Calculated properties

DFT-r2SCAN run on tetragonal Pd₄Se₃S in P4₂/nmc, #137 finished: magnetic moment = 0.00 μB per atom
DFT-r2SCAN run on triclinic Ca₂Co₃Fe₂O₁₀ in P1, #1 finished: formation energy = -1.88 eV per atom
DFT-r2SCAN run on tetragonal NaPb₂GdTe₄ in I4/mmm, #139 finished: magnetic moment = 0.00 μB per atom
DFT-r2SCAN run on orthorhombic BaAg₂SnSe₄ in I222, #23 finished: volume = 28.6 Å³ per atom; vs experimental value: volume = 27.81 Å³/atom (298 K, diffraction)
DFT-r2SCAN run on triclinic CoMnFeTaO₆ in P1, #1 finished: formation energy = -2.10 eV per atom
r²SCAN+D4 with independent particles and HSE06's gap, where absorption reaches 1 per μm run on rhombohedral BiAlO3 in R3c, gap: HSE06, wavelength: 589, thickness: 500 finished: photon energy at which absorption reaches 1 per μm = 4.11 eV
DFT-r2SCAN run on vacancy-ordered double perovskite Rb₂SnCl₆ finished: magnetic moment = 0.00 μB per atom
r²SCAN+U run on monoclinic MnInO₃ in Cc, #9 finished: density = 6.34 g/cm³, energy above competing phases = 43 meV/atom
DFT-PBE run on ThPd in Pnma finished: density = 11.41 g/cm³, energy above competing phases = -35 meV/atom, cohesive energy = 5.76 eV/atom, states at Fermi level = 0.93 per eV per atom
DFT-r2SCAN run on tetragonal Cs₆Cr₅S₈ in I4mm, #107 finished: volume = 30.3 Å³ per atom
DFT-r2SCAN run on orthorhombic Mo₁₃Fe₃Pt₁₆ in Cmmm, #65 finished: largest atomic moment = 3.22 μB, magnetisation = 0.00 T, size of the spin polarisation at Fermi level = 0.0 %, lead of parallel spins over the best other order = -44 meV per magnetic atom
DFT-PBEsol run on cubic ZrVF₆ in Fm-3m, #225 finished: largest atomic moment = 2.08 μB, magnetisation = 0.00 T, lead of parallel spins over the best other order = -18 meV per magnetic atom
DFT-r2SCAN run on WZ AlAs finished: density = 3.70 g/cm³, energy above competing phases = 6 meV/atom, cohesive energy = 3.85 eV/atom; vs experimental value: AlAs (F-43m): density = 3.73 g/cm³ (300 K), cohesive energy = 178 kcal/mol, or 3.86 eV per atom (four-coordinate structure)
DFT-r2SCAN run on orthorhombic Fe₂N in Pbcn, #60 finished: density = 6.86 g/cm³, energy above competing phases = 101 meV/atom, cohesive energy = 4.71 eV/atom, states at Fermi level = 0.64 per eV per atom; vs experimental value: Fe2N (phase not stated): density = 7.08 g/cm³ (X-ray density)
DFT-r2SCAN run on AgBiSe2 in P-3m1, temperature: 300, doping: 20 finished: complexity factor with 10²⁰ electrons per cm³ at 300 K = 2.2, ratio of the best axis's peak power factor with electrons at 300 K to the worst axis's at that doping = 1.2, complexity factor with 10²⁰ holes per cm³ at 300 K = 11.1, ratio of the best axis's peak power factor with holes at 300 K to the worst axis's at that doping = 1.0
DFT-r2SCAN run on Be2SiC2 in P42/nmc finished: formation energy = -0.11 eV per atom
r²SCAN+U run on tetragonal NaTl₂MnF₆ in I4/mmm, #139 finished: volume = 15.1 Å³ per atom
DFT-PBE run on cubic Eu₃Ni₄Ga₄ in I-43m, #217 finished: largest atomic moment = 6.70 μB, magnetisation = 1.15 T, size of the spin polarisation at Fermi level = 32 %, lead of parallel spins over the best other order = 2 meV per magnetic atom
DFT-r2SCAN run on Cr2NCl in Pna21 finished: magnetic moment = 2.00 μB per atom
DFT-r2SCAN run on monoclinic MnAsO₄·H₂O in C2/c, #15 finished: volume = 10.7 Å³ per atom; vs experimental value: volume = 9.94 Å³/atom (4 K, diffraction)
DFT-HSE06 run on tetragonal BaCa₂Sb₂ in I4/mmm, #139 finished: theoretical least direct gap = 0.61 eV
DFT-r2SCAN run on orthorhombic GdPtSn in Pnma, #62 finished: formation energy = -1.12 eV per atom
DFT-PBE run on rhombohedral KIrTe₂ in R-3m, #166 finished: formation energy = -0.51 eV per atom
r²SCAN+rVV10 run on cubic quadruple perovskite CaMn₇O₁₂ finished: density = 5.17 g/cm³, energy above competing phases = -18 meV/atom, cohesive energy = 5.31 eV/atom, states at Fermi level = 0.13 per eV per atom
DFT-r2SCAN run on hexagonal HfZr₂B₆ in P6/mmm, #191 finished: magnetic moment = 0.00 μB per atom
DFT-r2SCAN run on Y2Tl3Pb3 in Pmmm finished: formation energy = -0.35 eV per atom
r²SCAN+rVV10 run on orthorhombic NiO₂ in Pnnm, #58, spin polarisation off finished: volume = 8.4 Å³ per atom
r²SCAN+D4 run on tetragonal Lu₂Mo₃O₁₂ in P-4, #81 finished: magnetic moment = 0.00 μB per atom
DFT-r2SCAN run on tetragonal SrPbFe₂O₅ in P4/nmm, #129 finished: largest atomic moment = 3.56 μB, magnetisation = 0.00 T, lead of parallel spins over the best other order = -377.5 meV per magnetic atom
DFT-HSE06 run on monoclinic Ba(BF₄)₂ in C2/m, #12 finished: formation energy = -3.41 eV per atom
DFT-r2SCAN run on monoclinic UNpTiO₆ in Pc, #7 (remark: the magnetic order is undecided) finished: largest atomic moment = 2.71 μB, magnetisation = 0.52 T, lead of parallel spins over the best other order = 1 meV per magnetic atom
PBEsol+DMFT at 600 K with U = 5.2 eV and a fixed double counting run on VCrRh6 in Fm-3m, u: 5.2, double counting: fixed, kelvin: 600 finished: magnetic ions' share of the states at the poorer edge of the gap by DMFT, taken as 0 if there is no gap or a wide band sets it = 0.0 %